DFT results

## monoclinic La4SiGe3 in Cm, no. 8
SevenNet-l3i5 (machine-learned potential) results
G_VRH: 22.93 GPa
Young's modulus (Voigt–Reuss–Hill average): 61.01 GPa
Hill-averaged Poisson ratio: 0.330
longitudinal acoustic velocity (polycrystalline average): 3.823 km/s
aggregate shear-wave velocity V_S: 1.924 km/s
Debye temperature (elastic): 214.5 K

## orthorhombic YCu4Ga in Cmmm, no. 65
LDA results
remark: doubtful: it includes the strain energy of another functional's geometry
heat of formation: -0.32 eV atom⁻¹

## 3R-niobium(IV) sulfide, ε_[11-20] = +3%, uniaxial
r2SCAN+rVV10 results
remark: doubtful: the average over energy may be far from the value at the Fermi level itself, and can even change the other way
density of states N(E) averaged over approximately E_F ± 0.2 eV: 0.910 states/eV per atom

## orthorhombic Cu2Au3Ge in Cmmm, no. 65
PBEsol results
mean atomic volume: 15.2 Å^3/atom

## tetragonal Sc4IrCu3 in I4/mmm, no. 139, I4/mmm site ordering, fraction of unlike pairs = 50%
r2SCAN+rVV10 results
calculated band gap E_g: 0.00 eV

## γ-manganese(IV) oxide in C2/m, no. 12
r2SCAN results
remark: not the ground state
G_VRH: 78.08 GPa
Young's modulus (Voigt–Reuss–Hill average): 204.6 GPa
maximum atom-resolved spin moment: 2.651 Bohr magnetons
Hill-averaged Poisson ratio: 0.310
longitudinal acoustic velocity (polycrystalline average): 7.543 km/s
aggregate shear-wave velocity V_S: 3.959 km/s
experimental value: MnO2 (P42/mnm): ordered moment 2.34 μB (for Mn)

## In3GaAl3P7 in R3m, +2% biaxial strain in the (0001) plane
HSE06 results
ε_zz (z normal to the (0001) plane): -1.015 %

## Pt2Mo-type VNi2 in Immm
PBEsol results
heat of formation: -0.26 eV atom⁻¹

## trigonal NbMo2O8 in P-3m1, no. 164
r2SCAN+rVV10 results
mean atomic volume: 15.2 Å^3/atom

## cubic IrCo3 in Pm-3m, no. 221, cell parameters taken from IrPd3
PBEsol results
Fermi velocity averaged over the Fermi surface: 2.530 10⁵ m/s
spin polarization around the Fermi energy: -66.78 %
maximum atom-resolved spin moment: 2.081 Bohr magnetons

## trigonal AuPd2SnBi in P3m1, no. 156
r2SCAN+rVV10 results
calculated band gap E_g: 0.00 eV

## hexagonal Mo4AgGeC2 in P-6m2, no. 187
r2SCAN+SOC results
mean atomic volume: 13.7 Å^3/atom

## tetragonal MnIrCoAl in P4/nmm, no. 129, ε_[001] = +2.4%, uniaxial
MS-B86bl results
magnetic moment: 1.08 μB per atom

## trigonal Ba3As2S8 in P-3m1, no. 164, biaxially strained by +1.5% in the (0001) plane
PET-MAD-S 1.6+D3(BJ) (machine-learned potential) results
mean atomic volume: 27.1 Å^3/atom

## orthorhombic PtRh3Cu2Al10 in Amm2, no. 38
PET-MAD-S 1.6 (machine-learned potential) results
lowest optical-branch frequency at the BZ center (negative for an imaginary mode): -57.40 cm-1

## tetragonal LaAuAg in I4mm, no. 107, cell parameters taken from HfAuAg
r2SCAN results
density of states N(E) averaged over approximately E_F ± 0.2 eV: 0.380 states/eV per atom
Fermi velocity averaged over the Fermi surface: 7.318 10⁵ m/s